Calculated properties

At the PBE0-1/3 level, Sr2Ca2AsBiO [I4mm] (+3% biaxial strain in the (110) plane) shows a computed band-gap energy of 2.78 eV.
According to revM11, rock-salt CdS [Fm-3m] has a computed direct band gap of 7.757 eV. In the lab, CdS (hexagonal, P63mc) shows a band gap of 2.42 eV.
At the r2SCAN+SOC level, TiAuAl [P63/mmc, No. 194] (biaxially strained by -1.5% in the (10-10) plane) shows a computed band-gap energy of 0.00 eV.
At the DD-RSH-CAM level, CdI2-type ytterbium diiodide (remark: 4f levels left out) shows a computed band-gap energy of 5.52 eV.
At the PBEsol+U level, La2MnAlO6 [R-3, No. 148] shows a D(E) averaged from about 0.2 eV below to about 0.2 eV above EF of 0.283 states/eV per atom, a spin polarisation in the vicinity of the Fermi level of 100 % and a highest spin magnetic moment among all atomic sites of 3.973 μB.
According to LDA, NaFeF3 (sodium iron trifluoride) [Cmcm, No. 63] has a D(E) averaged from about 0.2 eV below to about 0.2 eV above EF of 0.721 states/eV per atom, a spin polarisation in the vicinity of the Fermi level of -100 % and a highest spin magnetic moment among all atomic sites of 3.593 μB. In experiments on NaFeF3 (Pnma), the ordered moment is 4.242 μB (for Fe, powder neutron diffraction).
According to RPA@r2SCAN, HfTi2N2 [Immm, No. 71] has a ΔHf of -1.52 eV atom⁻¹.
According to PBEsol, cubic barium zirconium oxide [Pm-3m, No. 221] (biaxially strained by -3% in the (110) plane) has a lowest zone-center optical phonon frequency (negative if imaginary) of 26.61 cm⁻¹, an average electronic part of the relative permittivity of 4.952 and a long-wavelength index of refraction (isotropic average) of 2.225. In the lab, unstrained BaZrO3 (Pm-3m) shows an electronic permittivity of 4.
According to PBEsol, In5GaP2As4 [P4mm, No. 99] (at 3 GPa) has a V/N of 20.5 Å3/atom.
According to BEEF-vdW, K2SiAsP [Ima2, No. 46] (uniaxial ε_[001] = -2.4%, ε⊥ = 0) has a computed direct band gap of 1.651 eV.
According to HSE06, Pd2Zn3 [P-3m1, No. 164] has a computed band-gap energy of 0.00 eV.
According to SevenNet-l3i5 (machine-learned potential), MnMo7 [P4/mmm, No. 123] (biaxially strained by +0.8% in the (100) plane) has an elastic strain energy of 1.264 meV atom⁻¹ and a direction-averaged in-plane stress σip (positive for tension) of 1.606 GPa.